wolframite-type scandium niobate (space group P2/c), Ge_{Nb}, 1-in-8 replacement by HISS => calculated largest spacing between adjacent energy levels near the Fermi level 4.176 eV, calculated energy separation between the highest filled and lowest empty states 0.665 eV, net μ_spin per cell 1 Bohr magnetons, highest spin magnetic moment among all atomic sites 0.422 Bohr magnetons; vs measured: undoped ScNbO4 (monoclinic wolframite-type, P2/c): band gap 4.8 eV (powder, UV-vis diffuse reflectance)
BeHg4Te5 (010) surface (space group Cm), d_slab = 6.7 Å by HSE06 => calculated energy gap 1.60 eV